Computed values

Ba4Cu2O3Se3 (Cm, #8) by HSEsol → computed minimum direct band gap 0.930 eV
Nb2Re2Se7Te (Pm, #6) by optB88-vdW → computed energy band gap 0.0 eV
GaInO3 (R3c, #161), (0001)-plane biaxial strain: -1.5% by GGA-PBE → volume per atom 11 Å³/atom [expt.: unstrained GaInO3 (P63/mmc): volume 11.42 Å³/atom (diffraction)]
HfSTe, sheet, +1% biaxial strain in its plane by LDA → N(E) within ~0.2 eV of E_F 0.239 states/eV per atom, strain energy per atom 0.902 meV/atom, average in-plane stress (tensile positive) 0.666 N/m